Calculated properties

| Crystal | Space group | System | Functional | Remark | Result | observed |
|---|---|---|---|---|---|---|
| Ti3Al | Pm-3n, no. 223 | - | r2SCAN+D3(BJ)-ATM | doubtful | density of electronic states g(E) within roughly 0.2 eV on either side of the Fermi level 1.254 states/eV per atom | - |
| Ti4InSnC2 | P-6m2, no. 187 | - | PBEsol | - | density of electronic states g(E) within roughly 0.2 eV on either side of the Fermi level 0.371 states/eV per atom; Hill-averaged shear modulus G_H 104.8 GPa; Young's modulus (Voigt–Reuss–Hill average) 252.9 GPa; c11 295.6 GPa; c12 80.20 GPa; c13 68.24 GPa | - |
| TiBr2Cl | Ama2 | - | rVV10 | - | density of electronic states g(E) within roughly 0.2 eV on either side of the Fermi level 0.953 states/eV per atom; spin polarisation in the vicinity of the Fermi level 59.76 %; maximum local spin moment 0.202 μB | - |
| ReRh5Ni2 | I4/mmm | at 8 GPa | mBEEF | - | density of electronic states g(E) within roughly 0.2 eV on either side of the Fermi level 0.904 states/eV per atom; spin polarisation in the vicinity of the Fermi level -19.98 %; maximum local spin moment 0.735 μB | - |
| Ti5Mo4Co | P4/mmm, no. 123 | - | r2SCAN | - | density of electronic states g(E) within roughly 0.2 eV on either side of the Fermi level 1.274 states/eV per atom; maximum local spin moment 1.277 μB; spin polarisation in the vicinity of the Fermi level 0.32 % | - |
| Ti5Si | R32, no. 155 | - | r2SCAN | - | density of electronic states g(E) within roughly 0.2 eV on either side of the Fermi level 0.799 states/eV per atom | - |
| SnVMoS6 | P3m1, no. 156 | - | WC | - | density of electronic states g(E) within roughly 0.2 eV on either side of the Fermi level 0.306 states/eV per atom; spin polarisation in the vicinity of the Fermi level 46.69 %; maximum local spin moment 1.075 μB | - |
| Nb5MnIr4 | P4/mmm | - | LDA | - | density of electronic states g(E) within roughly 0.2 eV on either side of the Fermi level 0.800 states/eV per atom | - |
| Ta3W3Mo2 | Immm, no. 71 | ε = +2.4% along [001], all other strain components zero | PBEsol | - | density of electronic states g(E) within roughly 0.2 eV on either side of the Fermi level 0.490 states/eV per atom; E(ε) − E(0) 11.88 meV/atom; σ_uniaxial (tensile > 0) 9.474 GPa | - |
| YAgSi | P-62m, no. 189 | - | rev-vdW-DF2 | - | density of electronic states g(E) within roughly 0.2 eV on either side of the Fermi level 0.156 states/eV per atom | - |
| Mg6Rh2Pt | P-3m1, no. 164 | +1% equibiaxial strain in (0001) | PBEsol | - | density of electronic states g(E) within roughly 0.2 eV on either side of the Fermi level 0.302 states/eV per atom; E(ε) − E(0) 1.966 meV/atom; half-trace of the in-plane stress tensor (compression negative) 1.955 GPa | - |
| Sc3Tl | Pm-3m, no. 221 | - | PBEsol | - | density of electronic states g(E) within roughly 0.2 eV on either side of the Fermi level 1.988 states/eV per atom; Fermi velocity averaged over the Fermi surface 1.548 10⁵ m/s; Hill-averaged shear modulus G_H 30.39 GPa; Young's modulus (Voigt–Reuss–Hill average) 79.07 GPa; c11 97.62 GPa; c12 50.44 GPa | - |
| Cs3PbSb3 | Cm, no. 8 | - | r2SCAN | - | density of electronic states g(E) within roughly 0.2 eV on either side of the Fermi level 0.096 states/eV per atom | - |
| NpRh2Ge2 | I4/mmm | - | r2SCAN+SOC | - | density of electronic states g(E) within roughly 0.2 eV on either side of the Fermi level 0.664 states/eV per atom; maximum local spin moment 3.730 μB; max. abs. orbital moment on a single atom 1.591 μB | - |
| Si2C3 | Imm2, no. 44 | - | optB88-vdW | - | density of electronic states g(E) within roughly 0.2 eV on either side of the Fermi level 0.132 states/eV per atom | - |
| HgSiSe | P3m1, no. 156 | under 2 GPa pressure | r2SCAN | - | density of electronic states g(E) within roughly 0.2 eV on either side of the Fermi level 0.272 states/eV per atom; Fermi velocity averaged over the Fermi surface 7.778 10⁵ m/s | - |
| Lu2PN2 | I4/mmm, no. 139 | - | LDA | - | density of electronic states g(E) within roughly 0.2 eV on either side of the Fermi level 0.388 states/eV per atom | - |
| Ni2FeGaN | P4/mmm, no. 123 | - | r2SCAN | - | density of electronic states g(E) within roughly 0.2 eV on either side of the Fermi level 0.225 states/eV per atom; spin polarisation in the vicinity of the Fermi level 9.51 %; Hill-averaged shear modulus G_H 85.30 GPa; Young's modulus (Voigt–Reuss–Hill average) 223.9 GPa; c11 352.3 GPa; c12 129.0 GPa | - |
| Cu6AlSn | P-6m2 | - | PBEsol | - | density of electronic states g(E) within roughly 0.2 eV on either side of the Fermi level 0.314 states/eV per atom | - |
| SrIr2B2 | Fddd, no. 70 | +4.5% equibiaxial strain in (001) | PBEsol | - | density of electronic states g(E) within roughly 0.2 eV on either side of the Fermi level 0.253 states/eV per atom; E(ε) − E(0) 44.45 meV/atom; half-trace of the in-plane stress tensor (compression negative) 9.913 GPa | - |
| CrB-type VB | Cmcm | -0.75% uniaxial strain along [100] | LDA | - | density of electronic states g(E) within roughly 0.2 eV on either side of the Fermi level 0.312 states/eV per atom; Fermi velocity averaged over the Fermi surface 4.028 10⁵ m/s | - |
| Hf3Pd2Al3 | P-62m | -3% uniaxial strain along [1-100] | r2SCAN | - | density of electronic states g(E) within roughly 0.2 eV on either side of the Fermi level 0.509 states/eV per atom | - |
| TiSeTe | P3m1, no. 156 | - | LDA | - | density of electronic states g(E) within roughly 0.2 eV on either side of the Fermi level 0.449 states/eV per atom; Fermi velocity averaged over the Fermi surface 3.468 10⁵ m/s | - |
| RbPrTe2 | R-3m, no. 166 | - | r2SCAN | - | density of electronic states g(E) within roughly 0.2 eV on either side of the Fermi level 1.061 states/eV per atom; Fermi velocity averaged over the Fermi surface 0.787 10⁵ m/s; spin polarisation in the vicinity of the Fermi level 99.84 %; maximum local spin moment 1.996 μB | - |
| Pb2SiGe2 | Cm, no. 8 | - | LAK | - | density of electronic states g(E) within roughly 0.2 eV on either side of the Fermi level 0.120 states/eV per atom | - |
| Pb2SiC | R3m, no. 160 | under 1.5 GPa pressure | GAM | - | density of electronic states g(E) within roughly 0.2 eV on either side of the Fermi level 0.292 states/eV per atom | - |
| UPdAs2 | P4/nmm, no. 129 | - | MS-B86bl | - | density of electronic states g(E) within roughly 0.2 eV on either side of the Fermi level 1.403 states/eV per atom; spin polarisation in the vicinity of the Fermi level 78.47 %; maximum local spin moment 1.406 μB | ordered moment = 1.69 μB (for U, at 8.7 K, by neutron diffraction) |
| Pt2ZnGe2 | P-3m1, no. 164 | under 8 GPa pressure | HSE03 | - | density of electronic states g(E) within roughly 0.2 eV on either side of the Fermi level 0.243 states/eV per atom | - |
| TaNi6Cd | P4/mmm, no. 123 | -3% equibiaxial strain in (001) | r2SCAN | - | density of electronic states g(E) within roughly 0.2 eV on either side of the Fermi level 0.715 states/eV per atom; E(ε) − E(0) 18.66 meV/atom; half-trace of the in-plane stress tensor (compression negative) -8.507 GPa | - |
| TiTa4Cr5 | P4/mmm | - | PBEsol+SOC | - | density of electronic states g(E) within roughly 0.2 eV on either side of the Fermi level 1.225 states/eV per atom | - |
| MnPt2Ni3 | Pmmm | - | TM | - | density of electronic states g(E) within roughly 0.2 eV on either side of the Fermi level 1.139 states/eV per atom; spin polarisation in the vicinity of the Fermi level -16.37 %; maximum local spin moment 3.320 μB | - |
| Sc3Zr3VBi2 | P-62m | - | AM05 | - | density of electronic states g(E) within roughly 0.2 eV on either side of the Fermi level 0.985 states/eV per atom | - |